First-principles data

crystal & symmetry & case & theory & remark & theoretical band gap Eg [eV] & measured \\
\hline
anti-CdI2-type dititanium oxide & - & - & WC & - & 0.00 & - \\
Pb2SnS3 & Pmmn & +1% biaxial strain in the (001) plane & GW (G0W0@r²SCAN) & - & 1.24 & - \\
CoV4 & Fmmm, orthorhombic & at 12 gigapascals & HISS & - & 0.00 & - \\
C & C2/m & +1% uniaxial strain along [100] & DSH & - & 5.28 & unstrained C (diamond, Fd-3m): band gap 5.5 eV (300 K) \\
O8Pt3 & R-3, rhombohedral & - & HSE06 & - & 0.00 & - \\
S2Se2TiW & P-3m1, trigonal & ε_biax = +1% in the (0001) plane & OFR2 & - & 0.00 & - \\
BaBi2Sc2Se7 & R32, rhombohedral & - & r2SCAN & - & 2.36 & - \\
CHfN4Zr4 & R3m, rhombohedral & - & PBEsol & - & 0.00 & - \\
GeHf2O8Sn & I-4m2, tetragonal & - & HSE06 & - & 5.01 & - \\
C7H4Cl2O & P21, monoclinic & - & r²SCAN+D3(BJ) & - & 2.85 & - \\
Nb2Se3 & P21/m, monoclinic & ε_biax = +3.6% in the (100) plane & HSE06 & - & 0.00 & unstrained Nb2Se3 (P21/m): band gap 0 eV (a metal, no gap) \\
CdI2-type silicon disulfide & - & under +6.75% shear between [0001] and [1-100] & HSE06+D3 & - & 2.16 & - \\
ZrSSe & - & sheet & LDA & - & 0.74 & - \\
monoclinic Ba2BiO6Ta & - & ε_biax = -3% in the (010) plane & HLE16 & - & 2.90 & Ba2BiO6Ta (R-3): band gap 3.2 eV (film, 40 nm, optical absorption) \\
Lu2RuIr & Fm-3m & - & HSE06 & - & 0.00 & - \\
SnGeSeTe & R3m & +1% biaxial strain in the (10-10) plane & Hartree-Fock & - & 4.25 & - \\
CaCo2MgSi2 & P-3m1, trigonal & - & vdW-DF2 & - & 0.00 & - \\
Bi2IS4Sc & C2/m, monoclinic & - & HSE06 & - & 2.48 & - \\
AlCd2In3O8 & R-3m, rhombohedral & - & DD-RSH-CAM & - & 3.95 & - \\
Au4Cr3Pt & P2/m, monoclinic & ε = +2.4% along [100], all other strain components zero & PBEsol+DMFT & - & 0.00 & - \\
CoIr4Pd3Sr8 & R3m, rhombohedral & - & PBEsol+DMFT & - & 0.00 & - \\
hafnium ditelluride & P63mc, hexagonal & biaxially strained by +1.6% in the (0001) plane, cell otherwise fixed & mBEEF & doubtful: the gap is so narrow that the bands may be crossed or inverted & 0.03 & - \\
NaNbI5Cl & P1 & - & HSE06 & - & 1.22 & - \\
W2Fe3Si & P63/mmc & spins up-up-down & r2SCAN & - & 0.00 & - \\
TiAl3-type Pd3In & I4/mmm & - & r²SCAN+SOC & - & 0.00 & - \\
Hf2Se6Ti & C2/m, monoclinic & - & HSEsol & - & 0.59 & - \\
ordered Cd0.5Hg0.5Se & Fd-3m, cubic & - & PBEsol & - & 0.00 & - \\
B2 IrAl & Pm-3m & +3% uniaxial strain along [110], other dimensions held & MS1 & - & 0.00 & - \\
ordered Mg0.5Cd0.5Se & I-42d, tetragonal & cell parameters taken from MgHgSe2 & r²SCANh & - & 2.65 & - \\
alpha-boron trioxide & P3121, trigonal & +1.5% axial strain in the [0001] direction & PBEsol & - & 6.31 & unstrained B2O3 (α, hexagonal, P3121): band gap 9.0 eV \\
MoS5SeTa2 & Cm, monoclinic & under +1.5% shear between [100] and [010] & HSE06+D3(BJ) & - & 0.00 & - \\
4H-germanium carbide & - & -3% axial strain in the [0001] direction & evGW@r²SCAN & - & 2.86 & - \\